Simulation summary

Calculations on InCrO₃ [Pna2₁, no. 33] (NSP calculation) with GGA-PBE yield an energy referenced to the state obtained from a ferromagnetic (FM) initial guess of 1376 meV per Cr atom.
With GGA-PBEsol, we obtain for GaVSe₄ [Cmmm, no. 65] a calculated density of 5.616 g/cc, an average nearest-neighbor distance of 2.451 Å, a lattice parameter a of 8.271 Å, a unit-cell parameter b of 8.690 Å, a unit-cell edge length c of 3.592 Å and a ⟨dNN⟩ (Se site, 3-fold coordination) of 2.492 Å.
Calculations on Tm₂SmNi₄Ga₄ [Immm, no. 71] with GGA-PBE yield a lattice parameter a of 4.050 Å, a unit-cell parameter b of 6.849 Å and a unit-cell edge length c of 13.59 Å.
Calculations on Cd₃SeTe₂ [P3m1, no. 156] (-1% [0001] uniaxial strain) with r²SCAN yield a mean transverse normal strain of 0.293 %.
Calculations on Hg₆ZnS₇ [I4̄m2, no. 119] (pressure: 2 GPa) with LDA yield a relative change in volume ΔV/V0 of -2.669 %.
With vdW-DF2, we obtain for calcium lanthanum sulphide [I4̄2d, no. 122] (+1% (001) biaxial strain) an electron band mass of 0.63 m_e.
Calculations on indium metal [P6/mmm, no. 191] with GGA-PBEsol yield a DOS within ~0.2 eV of EF of 0.558 states/eV per atom, a mean magnitude of the group velocity on the Fermi surface of 13.01 10⁵ m/s, a C11 of 67.68 GPa, a C12 of 47.76 GPa, a C13 of 12.83 GPa and a C33 of 94.14 GPa.
With GGA-PBEsol, we obtain for β-trisilicon tetranitride (+2% [0001] uniaxial strain) an energy relative to the unstrained structure of 6.156 meV atom⁻¹ and a σ_uniaxial (tensile > 0) of 9.358 GPa.
Calculations on Ag₂AuSn [P3m1, no. 156] with GGA-PBEsol yield a mean atomic volume of 18.8 Å³/atom.
Calculations on ordered InP₀.₅Sb₀.₅ [P3m1, no. 156] with PET-OMAD-S (machine-learned potential) yield a formation energy per atom of -0.08 eV atom⁻¹.
With SevenNet-l3i5 (machine-learned potential), we obtain for MgTiGeO₅ [Amm2, no. 38] (+2.4% biaxial strain parallel to (010), zero out-of-plane strain) an energy relative to the unstrained structure of 13.25 meV atom⁻¹ and a mean in-plane stress σ∥ (positive = tensile) of 7.268 GPa.
With MACE-MPA-0+D3(BJ) (machine-learned potential), we obtain for trigonal Se [P3221] (remark: doubtful: it relaxed to a cell whose proportions differ from the given one's by over 8%) a lowest zone-center optical phonon frequency (negative if imaginary) of 84.08 cm^-1.
Calculations on Fe₂PtNi [P2/m, no. 10] (+0.75% (001) biaxial strain) with RPBE yield a calculated E_gap of 0.00 eV.
With r²SCAN, we obtain for rock-salt MgS [Fm-3m] (remark: doubtful: the result may have an error that comes from the set-up or the analysis) an electron band mass of 0.36 m_e.
Calculations on a two-dimensional (2D) nanosheet of Cr₃Se₄ (uniaxial ε = +1% along the shortest lattice translation) with LDA yield a net spin moment of 1.43 μB/atom.
Calculations on Ce₂ZrO₆ [I4/mmm, no. 139] with GGA-PBE yield a calculated density of 6.761 g/cc, an average nearest-neighbor distance of 2.299 Å, a lattice parameter a of 3.775 Å, a unit-cell edge length c of 16.11 Å and a minimum Zr–neighbor distance d_min of 2.265 Å.
Calculations on CsCl-type NiMn (pressure: 20 GPa) with GGA-PBE yield a DOS within ~0.2 eV of EF of 0.765 states/eV per atom, a mean magnitude of the group velocity on the Fermi surface of 3.533 10⁵ m/s, a spin polarization near the Fermi level of -63.54 % and a maximum local spin moment of 3.276 Bohr magnetons.
With GGA-PBE, we obtain for L12 TiCo3 [Pm-3m] (-1% biaxial strain in the (110) plane) a DOS within ~0.2 eV of EF of 1.209 states/eV per atom, a mean magnitude of the group velocity on the Fermi surface of 2.418 10⁵ m/s and a maximum local spin moment of 1.000 Bohr magnetons.
Calculations on silicon(IV) sulfide [P6₂22, no. 180] with LDA yield a harmonic mean of the directional hole effective masses of 0.894 m_e.
With GGA-PBEsol, we obtain for Ag₄TiS₄ [I4̄2m, no. 121] a formation energy per atom of -0.48 eV atom⁻¹.
With GGA-PBEsol, we obtain for Mg₃CdZn₂O₆ [Cm, no. 8] a calculated E_gap of 1.26 eV.
Calculations on layered perovskite strontium pyroniobate [Cmc2₁, no. 36] (-1.5% biaxial strain parallel to (100), zero out-of-plane strain) with GGA-PBEsol yield an energy relative to the unstrained structure of 4.713 meV atom⁻¹ and a mean in-plane stress σ∥ (positive = tensile) of -3.378 GPa.
Calculations on GeZrO4 [P-4m2] with GGA-PBEsol yield a mean atomic volume of 10.6 Å³/atom. Measurements on GeZrO4 (I41/a) find a volume of 10.41 Å³/atom (diffraction).
Calculations on ordered Sn₀.₂₅Ge₀.₇₅S [Cm, no. 8] with GGA-PBE (remark: doubtful: it relaxed to a cell whose proportions differ from the given one's by over 8%) yield a mean atomic volume of 23.7 Å³/atom.